Computed values

crystal, symmetry, system, theory, remark, result, experiment
4H-ZnS, -, -0.75% biaxial strain in the (0001) plane, PBEsol, -, ε(0) 8.8, "unstrained ZnS (zincblende, F-43m): static permittivity = 8.5"
cubic PbZrO3, Pm-3m, started as Pm-3m, revTPSS, -, formation energy from the elements -2.46 eV per atom, -
MgZnAsF, P3m1, -, PBE+D3(BJ)-ATM, -, hole effective mass (harmonic mean over directions) 0.691 m_e, -
Ba4ZrTiSn2O12, I4/mmm, +2% biaxial strain in the (100) plane, rigid-ion Morse (force field), -, total energy per atom referenced to zero strain 10.62 meV atom⁻¹; avg. in-plane stress (+ = tension) 5.950 GPa, -
WHfS2Te2, P-6m2, -, vdW-DF-C09, -, N(E) within ~0.2 eV of EF 0.461 states/eV per atom, -
Mo2SSe3, -, "2D sheet, +4% uniaxial strain along a shortest lattice vector, other dimensions held", HSE06, doubtful, IP 5.78 eV, -
PbCd5Se6, P3m1, +2.4% biaxial strain in the (0001) plane, revPBE, -, calculated Eg 0.74 eV, -
Ba3Sr3Mn2N6, P-6, "+4.5% biaxial strain in the (0001) plane, other dimensions held", revPBE, -, N(E) within ~0.4 eV of EF 0.437 states/eV per atom; DOS spin polarization near EF 62.80 %; highest spin magnetic moment among all atomic sites 1.227 Bohr magnetons, -
YAlO3, Cc, -, GW (G0W0@PBE), -, calculated minimum direct band gap 5.546 eV, -
Hf2S3Se, -, 2D sheet, r²SCAN+SOC, -, electron affinity (EA) 5.05 eV, -
CaSrO4, I422, -1.5% uniaxial strain along [001], CHGNet 0.3.0 (machine-learned potential), without LO-TO splitting, top zone-centre optical mode 803 cm-1, -
VSnS3Se, P3m1, -, LDA, -, total magnetic moment per atom 0.18 Bohr magnetons per atom, -
B5N3As2, Imm2, -, GFN1-xTB (tight binding), -, bulk modulus 242 GPa, -
TaV3C4, Cmmm, -, PBE, -, N(E) within ~0.2 eV of EF 0.500 states/eV per atom, -
Pd2FeCo, Pmm2, -, PBE, -, total magnetic moment per atom 1.35 Bohr magnetons per atom, -
VNb2N3, P-62m, -, PBE, -, average volume per atom 10.1 A^3/atom, -
MgSnN2, P3m1, -, PET-MAD-S 1.6 (machine-learned potential), -, shear modulus (VRH average) 64.20 GPa; Hill Young's modulus EH 164.6 GPa; second-order elastic constant C11 227.1 GPa; second-order elastic constant C12 91.79 GPa; second-order elastic constant C13 70.77 GPa; second-order elastic constant C33 214.3 GPa, -
CsCl-type CsAu, -, +2.4% uniaxial strain along [001], PBE, -, average volume per atom 42.3 A^3/atom, "unstrained CsAu (Pm-3m): volume = 38.60 Å³/atom (293 K, diffraction)"
ScGaAl2N4, Cm, at 2.5 GPa, SevenNet-l3i5 (machine-learned potential), -, average volume per atom 11.7 A^3/atom, -
TiS2, I-42d, at 1 GPa, GFN1-xTB (tight binding), doubtful: it relaxed to a cell whose proportions differ from the given one's by over 8%, calculated Eg 1.22 eV, "TiS2 (CdI2 type, P-3m1) at ambient pressure: band gap = 0.3 eV (single crystal)"
SnSiO4, P2, +1.6% biaxial strain in the (100) plane, PBEsol, -, average volume per atom 14.3 A^3/atom, -
BiIn3Se3Te3, -, 2D sheet, r2SCAN, -, calculated minimum direct band gap 0.859 eV, -
FePI, Pmn21, -, r2SCAN, -, lowest ω_opt(Γ) (< 0 if imaginary) 104.0 cm-1, -
Ti2CTe2, I4/mmm, -, rVV10, -, second-order elastic constant C33 36.27 GPa; second-order elastic constant C44 14.94 GPa; ν (Hill average) 0.260, -